Simulation summary

With HSE06, we obtain for Ni₂Pt₂GeSi in P4mm, no. 99 a lowest zone-center optical phonon frequency (negative if imaginary) of 94.26 1/cm.
Calculations on Si2CGe in Cmm2 (+1% uniaxial strain along [001]) with LDA yield an average DOS within approximately ±0.4 eV of the Fermi level of 0.058 states/eV per atom.
With PBEsol, we obtain for Al₂AgCuS₃Te in Pm, no. 6 a relative energy taking the P1 atomic ordering with 67% unlike-species pairs as zero of 67.80 meV/atom.
With r2SCAN, we obtain for Ag₂AuPt in R3̄m, no. 166 (uniaxial strain ∥ [0001]: +2.4%) an average DOS within approximately ±0.2 eV of the Fermi level of 0.331 states/eV per atom, an average electron speed at the Fermi level of 10.10 10⁵ m/s and a uniaxial stress (+ tensile, − compressive) of 3.307 GPa.
Calculations on Sc₃S₂ in R3̄m, no. 166 (ε_biax = -3% in the (101̄0) plane) with PBEsol yield a mean atomic volume of 18.3 Å^3/atom.
Calculations on PbMg2Se2Te in P3m1 with PBEsol yield a ΔHf of -0.87 eV per atom.
Calculations on Sc₂GeO₅ in C2/c, no. 15 (uniaxial strain ∥ [010]: -1%) with PET-OMat-S (machine-learned potential) yield a mean atomic volume of 13.0 Å^3/atom. Experiment gives unstrained Sc2GeO5 (C2/c) a volume of 12.69 Å³/atom (diffraction).
With rVV10, we obtain for VPt3S3Se5 in P3m1 an average DOS within approximately ±0.4 eV of the Fermi level of 0.376 states/eV per atom, a spin polarization near the Fermi level of 50.26 %, a Hill-averaged shear modulus GH of 25.98 GPa, an E_VRH of 66.36 GPa, an elastic stiffness constant C11 of 138.6 GPa and an elastic stiffness constant C12 of 55.03 GPa.
With PET-OMat-S (machine-learned potential), we obtain for LaAu2AgGa2 in P-3m1 a lowest zone-center optical phonon frequency (negative if imaginary) of 45.07 1/cm.
With r2SCAN+D3(BJ), we obtain for H6SeSBr2 in R3m (+1% biaxial strain in the (0001) plane, other dimensions held) (remark: doubtful: it relaxed to a cell whose proportions differ from the given one's by over 8%) an orientationally averaged effective hole mass (harmonic average) of 0.869 m_0, a strain energy Es of 0.368 meV/atom and an avg. in-plane stress (+ = tension) of 0.537 GPa.
Calculations on ZnPd₂Mg in Pm3̄m, no. 221 with r2SCAN+SOC (remark: doubtful: the k-mesh, or the interpolation on it, may be too coarse) yield an average DOS within approximately ±0.4 eV of the Fermi level of 0.329 states/eV per atom.
With HSE06+BSE, we obtain for GaSBr in Amm2, no. 38 a lowest direct exciton binding energy of 0.528 eV, an energy of the first bright exciton of 2.925 eV and a refractive index at 589 nm including excitonic effects of 2.221.
Calculations on BeCa₃N₂O in P4/mmm, no. 123 with HISS yield a lowest zone-center optical phonon frequency (negative if imaginary) of 129.5 1/cm.
Calculations on Zr₅Te₄ in I4/m, no. 87 (uniaxially strained by +3% along [100], zero transverse strain) with CHGNet 0.3.0 (machine-learned potential) yield a strain energy Es of 4.804 meV/atom and a uniaxial stress (+ tensile, − compressive) of 1.942 GPa.
With rMS-RPBEl, we obtain for PbCs₂Te₂ in Ibam, no. 72 (remark: doubtful: it includes the strain energy of another functional's geometry) a ΔHf of -0.84 eV per atom.
With SG4, we obtain for GaIn₅As₄Sb₂ in P3m1, no. 156 a mean atomic volume of 29.3 Å^3/atom.